Computed values

* PtBaP2 (P2/m): r²SCAN (remark: doubtful) electron-phonon coupling strength λ 0.170, mean free path l_e of conduction electrons at room temperature 15.43 nm
* Cu2InAlSe4 (I-4): r²SCAN volume per atom 23.1 Å³/atom
* MoY6O12 (R-3): r²SCAN wavenumber of the lowest-lying optical phonon at the Brillouin zone centre (negative if imaginary) 111.7 cm⁻¹, ε_∞ (isotropic average) 4.457, orientationally averaged refractive index in the long-wavelength limit 2.111, refractive index difference n_e − n_o -0.057
* Ba2Nb2O7 (C2/m), at 8 GPa: HSE06 (remark: without LO-TO splitting) highest optical phonon frequency at Γ 901 cm⁻¹
* Ru5WSi4 (P4/mmm): PET-MAD-S 1.6 (machine-learned potential) elastic stiffness coefficient c44 113.9 GPa, Poisson's ratio (Voigt–Reuss–Hill average) 0.279, speed of sound (longitudinal, polycrystalline) 6.236 km/s, S-wave velocity of the polycrystalline material 3.454 km/s, Debye temperature derived from elastic moduli 489.7 K
* Li2CdPbBr6 (R3): optB88-vdW orientationally averaged effective hole mass (harmonic average) 1.349 m0, VRH shear modulus G 9.45 GPa, Young's modulus (Voigt–Reuss–Hill average) 25.15 GPa, elastic stiffness coefficient c11 39.84 GPa, elastic stiffness coefficient c12 20.79 GPa
* Pt3Te5Se (R3): rVV10 formation energy from the elements -0.34 eV/atom
* AuAg3S2 (R32): r²SCAN wavenumber of the lowest-lying optical phonon at the Brillouin zone centre (negative if imaginary) 33.33 cm⁻¹
* ZnAuPt2 (Pmm2): HSE06 N(E) within ~0.2 eV of E_F 0.295 states/eV per atom, average band velocity magnitude at E_F 8.934 10⁵ m/s
* LuCaNO (Pmma): GGA-PBEsol calculated bandgap 1.35 eV
* SrLi2GeS4 (I-42m): GGA-PBEsol formation energy from the elements -1.29 eV/atom
* WMgO4 (Cmcm): TASK calculated bandgap 5.74 eV [measured: WMgO4 (P2/c): optical gap = 4.17 eV (at an unstated temperature, by ultraviolet–visible spectroscopy, on a sample made by solid-state reaction)]
* Rb2TeF4Br2 (I4/mmm): LDA (remark: doubtful: it includes the strain energy of another functional's geometry) formation energy from the elements -2.15 eV/atom
* KHF2 (R-3m): LDA (remark: doubtful: it includes the strain energy of another functional's geometry) formation energy from the elements -2.48 eV/atom [measured: KHF2 (I4/mcm): formation enthalpy = -219.43 kcal/mol]
* ZnCu2GeS3Te (Cm): N12 electron effective mass m* 0.13 m0
* K2LiAlH6 (Fm-3m), +0.8% biaxial strain in the (001) plane: PET-OMat-S (machine-learned potential) energy difference ΔE with respect to the unstrained lattice 0.242 meV atom⁻¹, average in-plane stress (σ_xx + σ_yy)/2 (tensile > 0) 0.378 GPa